Calculated properties

Task: estimate the r2SCAN meta-GGA result for PtRb$_{2}$C$_{2}$ [P$\bar{3}$m1] (lattice fixed to that of Cs$_{2}$PtC$_{2}$) (remark: doubtful).
Answer: m$_{h}$* (harmonic average over directions) 0.439 m_0

Task: estimate the GFN1-xTB (tight binding) result for HfSi$_{2}$N$_{4}$ [R3m] (under biaxial strain of -1% in the (11$\bar{2}$0) plane).
Answer: effective mass of electrons 2.65 m_0

Task: estimate the MACE-MPA-0 (machine-learned potential) result for titanium orthosilicate [I4$_{1}$md].
Answer: bulk modulus B$_{0}$ 244 GPa

Task: estimate the revPBE result for Al$_{3}$VN [Pm$\bar{3}$m] (lattice fixed to that of VFe$_{3}$N).
Answer: electronic density of states near the Fermi level (within about 0.2 eV) 0.771 states/eV per atom, spin polarisation of the electronic states near the Fermi level -72.52 % and maximum atom-resolved spin moment 0.645 μ_B

Q: What does PET-OMat-S (machine-learned potential) give for CuCa2GaSe4 [I-42m]?
A: The formation energy is -1.04 eV atom⁻¹.

Q: What does Stillinger-Weber (force field) give for HgCdTe$_{2}$ [Cm]?
A: The Hill-averaged shear modulus G$_{H}$ is 17.05 GPa, the E$_{Hill}$ is 45.12 GPa, the Poisson's ratio from the Hill-averaged bulk and shear moduli is 0.323, the aggregate compressional wave velocity V$_{P}$ is 3.058 km s⁻¹, the S-wave velocity of the polycrystalline material is 1.564 km s⁻¹ and the θ$_{D}$ from elastic constants is 161.3 K.

Q: What does r2SCAN meta-GGA give for InGaAl2N4 [Pmm2]?
A: The cell volume per atom is 11.8 Å3/atom.

Task: estimate the PET-OMat-S (machine-learned potential) result for TlCuZrS3 [Cmcm].
Answer: cell volume per atom 22.1 Å3/atom

Q: What does GGA-PBE give for Mg$_{2}$C$_{2}$O$_{3}$Te$_{3}$ [C2]?
A: The average distance from the Te site to the atoms in its nearest-neighbour shell is 2.200 Å.

Task: estimate the vdW-DF result for Zn$_{2}$Cd$_{2}$Se$_{3}$Te [Pm].
Answer: formation energy -0.63 eV atom⁻¹

Q: What does r2SCAN meta-GGA give for In4BSb5 [R3m]?
A: The calculated energy gap is 0.00 eV.

Task: estimate the revPBE+D3(BJ) result for Li$_{9}$Ge$_{4}$ [P6$_{3}$/mmc].
Answer: electronic density of states near the Fermi level (within about 0.4 eV) 0.201 states/eV per atom

Q: What does GGA-PBEsol give for Ge$_{11}$Sn$_{3}$ [Cm]?
A: The formation energy is 0.03 eV atom⁻¹.

Q: What does LAK give for lanthanum fluoride [P$\bar{3}$m1] (12 GPa)?
A: The cell volume per atom is 15.6 Å3/atom.
Experimentally, LaF3 (P-3c1) at ambient pressure has a volume of 13.74 Å³/atom (diffraction).

Task: estimate the PBE+U result for FeV$_{4}$Li$_{3}$O$_{12}$ [C2].
Answer: cell volume per atom 12.1 Å3/atom

Q: What does GGA-PBE give for Ru$_{2}$MoTi [P4/mmm] (under uniaxial strain of +3% in the [001] direction)?
A: The mean transverse normal strain is -1.061 %.

Q: What does PET-MAD-S 1.6 (machine-learned potential) give for In$_{2}$BAlN$_{4}$ [I$\bar{4}$]?
A: The cell volume per atom is 11.1 Å3/atom.

Task: estimate the GGA-PBE result for WRuO$_{5}$ [I4mm] ([100], [001] shear strain component = +1.5%).
Answer: electronic density of states near the Fermi level (within about 0.2 eV) 0.718 states/eV per atom and maximum atom-resolved spin moment 0.004 μ_B

Task: estimate the PBE+D3(BJ) result for MoSnS$_{4}$ [P$\bar{6}$m2] (1.5 GPa).
Answer: a 3.350 Å, length of lattice vector c 11.61 Å, ρ$_{calc}$ 5.043 g/cm^3, mean distance to the closest neighbouring atom 2.493 Å and average of the 6 shortest interatomic distances from the Sn site 2.539 Å

Task: estimate the PBE+D3(BJ) result for W$_{2}$Nb$_{2}$Se$_{5}$Te$_{3}$ [Pm].
Answer: cell volume per atom 22.1 Å3/atom

Task: estimate the GGA-PBE result for Sn2Ge5C [P3m1] (remark: doubtful: it includes the strain energy of another functional's geometry).
Answer: formation energy 0.48 eV atom⁻¹

Q: What does GGA-PBE give for Ba2HfZrO6 [P4/mmm] (remark: doubtful: it includes the strain energy of another functional's geometry)?
A: The formation energy is -3.33 eV atom⁻¹.

Q: What does LDA (VWN) give for AlAuTe$_{2}$ [P$\bar{3}$m1]?
A: The electronic density of states near the Fermi level (within about 0.2 eV) is 0.375 states/eV per atom and the mean Fermi speed is 6.432 10⁵ m/s.

Task: estimate the GGA-PBEsol result for NiFe$_{3}$P$_{4}$ [Pm] (under uniaxial strain of -1.5% in the [100] direction).
Answer: maximum first-shell bond length around nickel 2.758 Å and mean transverse normal strain 0.392 %

Q: What does GGA-PBEsol give for Pb$_{2}$SbTaO$_{6}$ [Amm2] (remark: doubtful)?
A: The calculated energy gap is 0.62 eV.

Task: estimate the HSE06@PBE result for AlGaInAs$_{3}$ [Cm].
Answer: calculated energy gap 1.29 eV

Q: What does LAK give for SiNb2N3 [P-3m1] (-1.2% biaxial strain in the (0001) plane)?
A: The electronic density of states near the Fermi level (within about 0.4 eV) is 0.297 states/eV per atom.

Q: What does GGA-PBE give for MoW$_{2}$Si$_{6}$ [C222] ([100], [001] shear strain component = +6.75%)?
A: The mean distance to the closest neighbouring atom is 2.528 Å, the minimum distance from Si to its nearest neighbors is 2.525 Å and the maximum first-shell bond length around silicon is 2.735 Å.

Q: What does PET-OMat-S (machine-learned potential) give for TiVHf$_{2}$N$_{4}$ [Cmmm]?
A: The Hill-averaged shear modulus G$_{H}$ is 132.9 GPa, the E$_{Hill}$ is 337.8 GPa, the Poisson's ratio from the Hill-averaged bulk and shear moduli is 0.271, the aggregate compressional wave velocity V$_{P}$ is 6.514 km s⁻¹, the S-wave velocity of the polycrystalline material is 3.650 km s⁻¹ and the θ$_{D}$ from elastic constants is 549.7 K.

Task: estimate the SevenNet-l3i5+D3(BJ) (machine-learned potential) result for NbTaNa$_{2}$O$_{6}$ [R3].
Answer: cell volume per atom 12.1 Å3/atom

Q: What does GGA-PBEsol give for Ba2ZrSnO6 [P4/mmm] (-1% uniaxial strain along [110])?
A: The E$_{strain}$ is 1.273 meV/atom and the uniaxial stress (tension positive) is -2.747 GPa.

Task: estimate the SCAN result for titanium monosilicide [Cmmm].
Answer: electronic density of states near the Fermi level (within about 0.2 eV) 0.551 states/eV per atom